First-principles data

Formula  Symmetry  Case  Method  Remark  Result  lab value
SrZnSb2  No. 129  -  r2SCAN+rVV10  -  volume 27.4 Å³/atom  SrZnSb2 (Pnma): volume 28.08 Å³/atom (diffraction)
rutile manganese dioxide  -  -  r2SCAN+U  -  shear modulus 118 GPa; Young's modulus 306 GPa  -
CrTi2O5  No. 2  -  r2SCAN+U  -  energy given off in reacting with ice 0.65 eV per molecule  -
C11b TaNi2  -  -  r²SCAN  -  width of the hyperbolic range of photon energy 0.00 eV; chroma C* 6; lightness L* 77; redness a* 1; yellowness b* -6; least plasma energy over polarisations 3.83 eV  -
Ga3SiCN3  No. 6  temperature: 300, grain: 1000  r²SCAN  -  lattice thermal conductivity in its best direction at 300 K by the Boltzmann equation in r2SCAN 153.15 W/(m K); mean lattice thermal conductivity with one isotope of each element at 300 K by the Boltzmann equation in r2SCAN 143.22 W/(m K); share of the heat-carrying phonons' scattering that is by four-phonon collisions at 300 K by the Boltzmann equation in r2SCAN 2.5 %; free path beyond which half of the heat is carried at 300 K by the Boltzmann equation in r2SCAN 816.6 nm; lattice thermal conductivity along a at 300 K by the Boltzmann equation in r2SCAN 122.02 W/(m K); lattice thermal conductivity along b at 300 K by the Boltzmann equation in r2SCAN 153.15 W/(m K)  -
Zn4TeSe3  No. 215  -  r²SCAN  -  electron-phonon coupling λ with 0.1 holes per atom in r2SCAN 0.26; logarithmic mean energy of the phonons that couple with 0.1 holes per atom in r2SCAN 10.1 meV; superconducting temperature by anisotropic theory with 0.1 holes per atom in r2SCAN 0.0 K; superconducting temperature with 0.1 holes per atom in r2SCAN 0.0 K  -
Sc2AsS  No. 166  -  r²SCAN  -  spin polarisation of the current, negative for the minority spin 0.00 %; lowest plasma frequency of any direction 4.74 eV; highest plasma frequency of any direction 5.17 eV; resistivity times mean free path 14.8 10⁻¹⁶ Ω m²; resistivity times mean free path, along the best axis 13.5 10⁻¹⁶ Ω m²; resistivity times mean free path, along the worst axis 15.5 10⁻¹⁶ Ω m²  -
Pd4Cu3  C2/m  (001) surface  r²SCAN  perhaps lowered by a distortion  surface energy 1.53 J/m2  -